## Cs2Hg5Br2Cl10 (C2/m)
r2SCAN+rVV10 results
volume: 29.9 Å³ per atom

## Sm2Rh15 (R-3m)
DFT-PBE results
formation energy per atom: -0.18 eV per atom

## PH2Cl3 (R-3), no spin
r2SCAN+D4 results
ρ: 1.89 g/cm3

## monoclinic MoVCl₄ (P2/c, #13)
r2SCAN+U+rVV10 results
formation energy per atom: -1.26 eV per atom

## cubic NbCs₃Se₄ (I4̄3m, #217)
DFT-HSE06 results
magnetic moment: 0.00 μ_B/atom

## cubic LuTl₂LiF₆ (Fm3̄m, #225)
DFT-r2SCAN results
magnetic moment: 0.00 μ_B/atom

## orthorhombic BiLaO₂Se (Cmcm, #63)
HSE06+D3 results
magnetic moment: 0.00 μ_B/atom

## orthorhombic Ga₂Co₃Zr₃Si (Amm2, #38)
DFT-PBE results
volume: 15.3 Å³ per atom

## rhombohedral Tl₂Pd₃Se₂ (R3̄m, #166)
DFT-r2SCAN results
calculated band gap: 0.00 eV

## monoclinic TaRuNiTe₂ (P2₁, #4)
r2SCAN+rVV10 results
volume: 20.4 Å³ per atom

## orthorhombic CuCa₂KO₂Cl₃ (Amm2, #38)
DFT-r2SCAN results
largest atomic magnetic moment: 0.51 μB
μ0M: 0.00 T
energy change from FM to the most stable non-FM ordering: -91 meV per magnetic atom

## tetragonal Zn₄Cu₂Pt₃Pd₃ (P4/mmm, #123)
DFT-r2SCAN results
bulk elastic modulus: 182 GPa

## tetragonal NiLaBN (P4/nmm, #129)
DFT-r2SCAN results
volume: 13.0 Å³ per atom
measured: volume = 13.29 Å³/atom (diffraction)

## rhombohedral TiZr₂I₆ (R3̄m, #166)
r2SCAN+rVV10 results
largest atomic magnetic moment: 1.51 μB
μ0M: 0.00 T
energy change from FM to the most stable non-FM ordering: -106 meV per magnetic atom

## tetragonal CaCsP (P4/nmm, #129)
DFT-HSE06 results
calculated minimum direct band gap: 2.62 eV

## tetradymite-type Bi₂Te₂Se (R3̄m, #166)
r2SCAN+rVV10 results
ρ: 7.56 g/cm3
energy above the convex hull of competing phases: -12 meV/atom
crystal binding energy relative to isolated atoms: 2.91 eV per atom
measured: density = 7.5 g/cm³ (kawazulite)

## cubic Al₂HgS₄ (Fd3̄m, #227)
r2SCAN+rVV10 results
ρ: 4.67 g/cm3
energy above the convex hull of competing phases: -17 meV/atom
crystal binding energy relative to isolated atoms: 3.92 eV per atom
measured: density = 4.68 g/cm³ (spinel, metastable high-pressure phase, X-ray density)

## lizardite-type Co₃Si₂O₉H₄ (P31m, #157)
r2SCAN+U+rVV10 results
volume: 9.9 Å³ per atom

## hexagonal W₂Mg₃B₁₀ (P6/mmm, #191)
DFT-PBE results
formation energy per atom: -0.21 eV per atom

## monoclinic PdPoF₄ (C2, #5)
r2SCAN+rVV10 results
formation energy per atom: -1.68 eV per atom

## MgV2F6 (P21)
r2SCAN+U results
volume: 11.9 Å³ per atom

## hexagonal GdSiB (P6̄m2, #187)
DFT-PBE results
largest atomic magnetic moment: 6.94 μB
μ0M: 0.00 T
absolute spin polarisation at the Fermi level: 0.0 %
energy change from FM to the most stable non-FM ordering: -14 meV per magnetic atom

## BaPbO2 (Cc)
DFT-r2SCAN results
magnetic moment: 0.00 μ_B/atom

## monoclinic TcTaTe₄ (Pc, #7)
r2SCAN with spin-orbit coupling results
r²SCAN spin-splitting energy ΔE at the VBM: 117 meV
valence-band-edge Rashba constant calculated with r²SCAN: 0.37 eV Å
single-axis spin fraction at the valence band edge in r²SCAN: 100 %
overall single-axis fraction of the VBM spin texture (r2SCAN): 100 %
conduction-band-edge spin splitting calculated with r²SCAN: 2 meV